crystal; symmetry; system; functional; remark; result; experimental value
rhombohedral lithium tantalum niobium sulfide (Li₂TaNbS₆); R3, #146; neutral V_Li (site 1 of 2), 30-atom supercell, referenced to the pure elements; DFT (LDA); doubtful: it includes the strain energy of another functional's geometry; formation energy E_f 3.28 eV; -
InAl2N3; P3m1; neutral N vacancy (site 3 of 6), 36-atom cell; DFT-PBE; -; "M_tot per cell 1 μB; largest atomic spin magnetic moment 0.153 μB"; -
cubic cesium lithium chromium oxide (CsLiCrO₄); F4̄3m, #216; (110) slab, 8.7-Å-thick slab; PET-OMAD-S (machine-learned potential); -; specific surface energy 0.32 J m-2; -
tetragonal AgBiCrMoO₈; I4̄, #82; -; DFT (r2SCAN); doubtful: it includes the strain energy of another functional's geometry; mixing enthalpy with respect to I4̄ AgBiCr₂O₈ and I4̄ AgBiMo₂O₈ -3.282 meV per atom; -
cubic niobium bismuth antimonide (Nb₆BiSb); Pm3̄, #200; -; SevenNet-0 (machine-learned potential); -; "polycrystalline shear modulus in the Voigt-Reuss-Hill approximation 51.82 GPa; VRH Young's modulus 139.7 GPa; ω_max(Γ) of the simulation cell 171.9 cm^-1; mixing enthalpy with respect to Pm3̄n Nb₃Sb and Pm3̄n Nb₃Bi 5.852 meV per atom; ν_VRH 0.348; longitudinal wave speed cL in a polycrystal 4.801 km/s"; -
Hf4S4TeSe3; -; sheet; RPBE; doubtful; ionisation energy 5.38 eV; -
trigonal Ge₃SSeTe(112̄0); P3m1, #156; 4.0-Å-thick slab; DFT-PBEsol; -; "average nearest-neighbor distance 2.528 Å; separation of the film's two opposite outermost atomic planes 2.283 Å; minimum interatomic distance 2.423 Å"; -
rhombohedral intermetallic AgCuAl₂; R3m, #160; -; DFT (r2SCAN); -; mean density of states in a window of roughly ±0.2 eV centred on EF 0.273 states/eV per atom; -
FeB-type HfSi; Pnma; -; PET-OMAD-S (machine-learned potential); -; volume per atom 16.7 Å³/atom; volume = 16.97 Å³/atom (diffraction)
WMo2C3; P-6m2; neutral H interstitial, 24-atom cell, from the pure elements; DFT (LDA); doubtful: it includes the strain energy of another functional's geometry; formation energy E_f 0.10 eV; -
CdAl2Se4; C2; -; mBJ; doubtful; reciprocal of the direction-averaged inverse hole effective mass 2.281 m_e; -
cubic potassium sodium selenide (KNaSe); F4̄3m, #216; As_Se, 1 out of 8; r2SCAN+D3(BJ); -; "M_tot per cell 1 μB; largest atomic spin magnetic moment 0.552 μB"; -